PET-OMat-S (machine-learned potential) predicts that ordered Ga<sub>0.75</sub>Al<sub>0.25</sub>P<sub>0.5</sub>As<sub>0.5</sub> [R3m] has a volume per atom of 22.3 Å^3/atom.

DFT (LDA) gives Al<sub>6</sub>VNb [P4/mmm] a volume per atom of 14.7 Å^3/atom.

HSE06+D3 gives tetragonal CHN (P = 6 GPa) a volume per atom of 9.6 Å^3/atom.

r2SCAN+SOC gives ordered ScMoSn<sub>0.75</sub>Ge<sub>0.25</sub> [I4mm] a volume per atom of 19.6 Å^3/atom.

PET-OMAD-S (machine-learned potential) gives MgSO4 [Cmcm] (at 5 GPa) a volume per atom of 10.4 Å^3/atom. Experiment gives MgSO4 (Cmcm) at ambient pressure a volume of 11.03 Å³/atom (300 K, diffraction).

EDIP (force field) predicts that open-framework Si (Si24) [Cmcm] (-1% equibiaxial strain in (010)) has a volume per atom of 22.1 Å^3/atom. When unstrained Si (Fd-3m) is measured, the volume is 20.02 Å³/atom (diffraction).

DFT (r2SCAN) predicts that Y<sub>2</sub>SbSe [R-3m] has a volume per atom of 26.9 Å^3/atom.

BEEF-vdW predicts that RuCrZrTa [P4mm] has a volume per atom of 16.3 Å^3/atom.